YMn2Co3 (space group P6/mmm, no. 191) by DFT (r2SCAN) → D_calc 6.96 g/cm³, decomposition energy (negative if stable) 99 meV/atom, E_coh per atom 4.21 eV atom⁻¹, Fermi-level density of states 0.63 per eV per atom
Mn3Al2 (space group R3, no. 146) by DFT (r2SCAN) → net spin moment 0.00 Bohr magnetons per atom
Mg2VO3 (space group C2/m, no. 12) by r2SCAN+U → calculated E_g^dir 2.36 eV
LiCuMgCrO4 (space group P2/m, no. 10) by r2SCAN+U → D_calc 4.82 g/cm³, decomposition energy (negative if stable) 53 meV/atom
PtHg2 (space group P4/mmm, no. 123) by DFT (r2SCAN) → calculated energy gap 0.00 eV
La2Be2GaGe (space group P63mc), (11-28) surface by DFT (r2SCAN) → specific surface energy 1.25 J/m2
B20-type manganese monogermanide by DFT (PBEsol) → bulk elastic modulus 142 GPa [lab value: bulk modulus 106 GPa (cubic B20, powder, neutron diffraction under pressure)]
Co2NbSn (space group I4/mmm), double counting: fixed, bands: r2scan, kelvin: 600 by r2SCAN+DMFT at 600 K with a fixed double counting, paramagnetic → E_g (DMFT, paramagnetic) 0.0 eV, largest PM-state long-lived site magnetic moment along one axis calculated with DMFT 0.40 μB, largest equal-time local moment along one axis in DMFT 1.67 μB
ZrTaOs (space group Imma, no. 74) by DFT (r2SCAN) → D_calc 13.90 g/cm³, E_coh per atom 7.71 eV atom⁻¹, Fermi-level density of states 0.734 per eV per atom
Sc3AsO6 (space group P21/c, no. 14) by r2SCAN+rVV10 → D_calc 4.10 g/cm³, E_coh per atom 6.45 eV atom⁻¹
Hf2Mn3Fe (space group R-3m, no. 166) by DFT (r2SCAN) → net spin moment 0.00 Bohr magnetons per atom
NiSc2O4 (space group R-3m, no. 166) by r2SCAN+U → ΔE_f -3.02 eV atom⁻¹
GeSe2S (space group Cc), (20-1) surface by DFT (r2SCAN) → specific surface energy 0.36 J/m2
Cu2ZrGeO6 (space group P2/c, no. 13) by DFT (r2SCAN) → D_calc 5.90 g/cm³, decomposition energy (negative if stable) 48 meV/atom, E_coh per atom 5.38 eV atom⁻¹
Fe5O8 (space group C2/m, no. 12) by r2SCAN+U → largest atomic magnetic moment 3.89 μB, magnetisation μ_0M 0.33 T, energy of the lowest non-ferromagnetic order relative to the ferromagnetic state -262 meV per magnetic atom
ZrW (space group R-3m) by DFT (r2SCAN) → net spin moment 0.00 Bohr magnetons per atom
PtGaTaTe5 (space group Cm, no. 8) by r2SCAN+rVV10 → D_calc 8.13 g/cm³, decomposition energy (negative if stable) 52 meV/atom, E_coh per atom 4.13 eV atom⁻¹, Fermi-level density of states 0.27 per eV per atom
Li2BeO2 (space group P42/nmc) by DFT (r2SCAN) → D_calc 2.45 g/cm³, decomposition energy (negative if stable) 242 meV/atom, E_coh per atom 4.68 eV atom⁻¹
Ba2Ru2O7 (space group Ima2) by DFT (r2SCAN) → elastic shear modulus 66 GPa, Young's modulus of elasticity 171 GPa
rock-salt LiCl (space group Fm-3m) by hybrid DFT (HSE06) → calculated energy gap 7.90 eV [lab value: band gap 9.5 eV (NaCl structure, approximate value)]
Mn3MoO6 (space group R3) by r2SCAN+U (remark: the magnetic order is undecided) → largest atomic magnetic moment 4.14 μB, magnetisation μ_0M 0.51 T, energy of the lowest non-ferromagnetic order relative to the ferromagnetic state -19 meV per magnetic atom
TiCrC2 (space group P63/mmc, no. 194) by DFT (r2SCAN) → bulk elastic modulus 258 GPa
TiMnFeGa (space group F-43m, no. 216), j: 0.85, double counting: fixed, bands: pbesol, kelvin: 600 by PBEsol+DMFT at 600 K with J = 0.85 eV and a fixed double counting, paramagnetic → E_g (DMFT, paramagnetic) 0.0 eV, largest PM-state long-lived site magnetic moment along one axis calculated with DMFT 2.14 μB, largest equal-time local moment along one axis in DMFT 2.72 μB
monoclinic tungsten dioxide (space group P21/c, no. 14) by DFT (r2SCAN) → ΔE_f -2.10 eV atom⁻¹ [lab value: formation enthalpy -570 kJ/mol (298 K)]
Fe2TiSb (space group Fm-3m), (110) surface by DFT (r2SCAN) → vacuum work function 4.30 eV
L1₁-ordered PtCu by DFT (r2SCAN) → elastic shear modulus 82 GPa, Young's modulus of elasticity 219 GPa
Ba6Si (space group P21/m) by DFT (r2SCAN) → largest atomic magnetic moment 0.19 μB, magnetisation μ_0M 0.00 T, magnitude of the spin polarisation P at the Fermi energy 0.00 %, energy of the lowest non-ferromagnetic order relative to the ferromagnetic state -10 meV per magnetic atom
LiAt (space group Fm-3m), type: zinc blende by the RPA on a second structure type (on r2SCAN's orbitals) → RPA relative energy of the zinc-blende phase -1 meV/atom, absolute value of the energy difference with respect to the sphalerite-type structure in the random-phase approximation 1 meV/atom
Cr2Se2S (space group C2/c, no. 15) by r2SCAN+rVV10 (remark: the magnetic order is undecided) → largest atomic magnetic moment 2.74 μB, magnetisation μ_0M 0.00 T, energy of the lowest non-ferromagnetic order relative to the ferromagnetic state -1 meV per magnetic atom
Ag5(HF2)2F8 (space group C2/m) by DFT (r2SCAN) → calculated energy gap 0.85 eV
Y7B3 (space group P21/m, no. 11) by DFT (r2SCAN) → ΔE_f -0.26 eV atom⁻¹
BaCrRuH6 (space group Cc, no. 9) by r2SCANh → calculated energy gap 1.75 eV